Calculated properties

| formula | space group | system | theory | result | expt. |
|---|---|---|---|---|---|
| InBN2 | P-6m2 | - | rev-vdW-DF2 | density 4.965 g/cm³; mean distance to the nearest neighbour 1.867 Å; lattice constant a 3.080 Å; lattice constant c 18.76 Å; mean distance from the In site to its 3 nearest neighbours 1.955 Å | - |
| IrCu2Al3 | Fmm2 | - | DFT (r2SCAN) | density 8.089 g/cm³; mean distance to the nearest neighbour 2.416 Å; lattice constant a 4.610 Å; lattice constant b 8.297 Å; lattice constant c 8.593 Å; mean distance from the Ir site to its 13 nearest neighbours 2.784 Å | - |
| Ni2CoPtAl4 | P4/mmm | - | DFT (r2SCAN) | density 8.104 g/cm³; mean distance to the nearest neighbour 2.496 Å; lattice constant a 2.857 Å; lattice constant c 12.03 Å; mean distance from the Ni site to its 14 nearest neighbours 2.663 Å | - |
| PtCoSi | P63/mmc | - | DFT-PBE | density 12.38 g/cm³; mean distance to the nearest neighbour 2.428 Å; lattice constant a 3.986 Å; lattice constant c 5.499 Å; mean distance from the Co site to its 3 nearest neighbours 2.301 Å | - |
| WTa3 | P4/mmm | - | DFT-PBEsol | density 17.70 g/cm³; mean distance to the nearest neighbour 2.808 Å; lattice constant a 4.588 Å; lattice constant c 3.240 Å; mean distance from the Ta site to its 8 nearest neighbours 2.808 Å | - |
| PbSn3S8 | Cmmm | - | DFT-PBEsol | density 4.733 g/cm³; mean distance to the nearest neighbour 2.531 Å; lattice constant a 8.630 Å; lattice constant b 8.694 Å; lattice constant c 7.668 Å; mean distance from the S site to its 3 nearest neighbours 2.583 Å | - |
| wolframite InNbO4 | - | - | DFT (r2SCAN) | density 6.218 g/cm³; mean distance to the nearest neighbour 1.955 Å; lattice constant a 4.858 Å; lattice constant b 5.798 Å; lattice constant c 5.154 Å; β of the conventional cell 91.02 ° | a = 4.843, b = 5.771, c = 5.149 Å (powder X-ray diffraction at ambient conditions, on the paper's own axes) |
| ordered Hf0.5Zr0.5O2 | C2/m | C2/m atomic arrangement with 75% mixed pairs | DFT (r2SCAN) | density 6.550 g/cm³; mean distance to the nearest neighbour 2.058 Å; lattice constant a 11.32 Å; lattice constant b 3.996 Å; lattice constant c 7.993 Å; β of the conventional cell 110.7 ° | - |